Calculated properties

1. C16H15NO3S2 (P-1): r2SCAN+SOC r2SCAN gap with the coupling 2.67 eV
2. PbCPH6Cl3 (Pm): r2SCAN+SOC r2SCAN gap with the coupling 1.62 eV
3. CsTlPb2Br6 (R3): r2SCAN+SOC r2SCAN gap with the coupling 1.50 eV
4. BiCdSrBaAs (Cmc21): r2SCAN+SOC r2SCAN gap with the coupling 0.21 eV
5. GaRbH3 (Imm2): r2SCAN+SOC r2SCAN gap with the coupling 3.53 eV
6. C7H12Cl6N6O6 (C2): r2SCAN+SOC r2SCAN gap with the coupling 4.37 eV
7. SnOHCl (C2/m): r2SCAN+SOC r2SCAN gap with the coupling 2.76 eV
8. MnH3C7O3 (P-1): r2SCAN+SOC r2SCAN gap with the coupling 2.72 eV
9. Ba3P2 (P-3m1): r2SCAN+SOC r2SCAN gap with the coupling 0.53 eV
10. IrAsS (Pca21): r2SCAN+SOC r2SCAN gap with the coupling 1.60 eV
11. BaSiF6 (Fm-3m): r2SCAN+SOC r2SCAN gap with the coupling 7.76 eV
12. Tl2RbAsBr6 (R-3): r2SCAN+SOC r2SCAN gap with the coupling 3.05 eV
13. Mg3Ta2O8 (Cmce): r2SCAN+SOC r2SCAN gap with the coupling 5.38 eV
14. Y3Ba3NaSi6O20 (Ama2): r2SCAN+SOC r2SCAN gap with the coupling 5.40 eV
15. Rb5LiNiSi2O8 (C2/c): r2SCAN+SOC r2SCAN gap with the coupling 1.94 eV
16. Hg4MgS5 (P3m1): r2SCAN+SOC r2SCAN gap with the coupling 0.17 eV
17. BiNpO6H2 (P-1): r2SCAN+SOC r2SCAN gap with the coupling 0.73 eV
18. BSCl (Pnma): r2SCAN+SOC r2SCAN gap with the coupling 3.02 eV
19. C9H14AgN5S3 (P63/m): r2SCAN+SOC r2SCAN gap with the coupling 3.41 eV
20. NbAc2KO6 (C2/m): r2SCAN+SOC r2SCAN gap with the coupling 4.14 eV
21. C13H13ClO5 (C2): r2SCAN+SOC r2SCAN gap with the coupling 3.27 eV
22. AcHIBr (R3m): r2SCAN+SOC r2SCAN gap with the coupling 3.99 eV
23. ZnCd4F10 (R-3m): r2SCAN+SOC r2SCAN gap with the coupling 3.46 eV
24. RhNaK2H6 (P-3m1): r2SCAN+SOC r2SCAN gap with the coupling 3.19 eV
25. SnTe3O8 (Ia-3): r2SCAN+SOC r2SCAN gap with the coupling 3.79 eV
26. RhKTe2 (P-3m1): r2SCAN+SOC r2SCAN gap with the coupling 0.37 eV
27. CdHg2Cs3Cl9 (P-3m1): r2SCAN+SOC r2SCAN gap with the coupling 0.57 eV
28. GaBiCaB2O7 (Cmm2): r2SCAN+SOC r2SCAN gap with the coupling 3.52 eV
29. Y2As4O9 (P-1): r2SCAN+SOC r2SCAN gap with the coupling 3.60 eV
30. half-Heusler NiScSb: r2SCAN+SOC r2SCAN gap with the coupling 0.33 eV; vs experiment: band gap 0.38 eV (Arrhenius fit of resistivity)
31. RhCoZr2Sb2 (Pm): r2SCAN+SOC r2SCAN gap with the coupling 0.99 eV
32. RhK5O4F2 (Amm2): r2SCAN+SOC r2SCAN gap with the coupling 1.19 eV